Computed values

According to GGA-PBE, WPdGe [P-62m] has a density of 13.03 g/cm³, a mean distance to the nearest neighbour of 2.498 Å, a lattice constant a of 6.327 Å, a lattice constant c of 4.004 Å and a mean distance from the W site to its 11 nearest neighbours of 2.878 Å.
At the GW (G0W0@PBE) level, AuCu3OS [R3m] shows a calculated smallest direct gap of 1.763 eV.
According to r²SCAN, CoPt2Al2 [Imm2] (remark: doubtful: it includes the strain energy of another functional's geometry) has a formation energy of -0.49 eV/atom.
According to GGA-PBE, AlN has a volume of 10.6 Å³/atom. Experimentally, AlN (P63mc) has a volume of 10.43 Å³/atom (diffraction).
According to MACE-MPA-0 (machine-learned potential), Al4NAsSb2 [R3m] (remark: without LO-TO splitting) has a highest zone-center phonon frequency of 658 cm-1.
According to LDA, Cd2SSe [P4/mmm] has a volume of 20.5 Å³/atom.
According to rigid-ion Morse (force field), SnGe2SiO8 [C2/m] (+1% uniaxial strain along [001], other dimensions held) has an energy relative to the unstrained cell of 1.221 meV/atom and a uniaxial stress, positive in tension of 3.974 GPa.
At the LDA level, B6N5P [P-62m] (at 6 GPa) shows a calculated smallest direct gap of 0.347 eV.
At the rev-vdW-DF2 level, hcp Rh [P63/mmc] shows a volume of 13.8 Å³/atom. As measured, Rh (Fm-3m) has a volume of 13.75 Å³/atom (diffraction).
According to HSE, ordered ZnS0.5Se0.5 [P-4m2] (remark: doubtful: it includes the strain energy of another functional's geometry) has an energy relative to the R3m order of -2.522 meV/atom.
According to GGA-PBE, NaCl-type SrS (remark: without LO-TO splitting) has a highest zone-center phonon frequency of 174 cm-1. Experimentally, it has a zone-centre TO phonon of 185 cm⁻¹.
According to TPSS, SnSiS4 [P2] (remark: doubtful) has a mean electron effective mass of 1.70 m_e.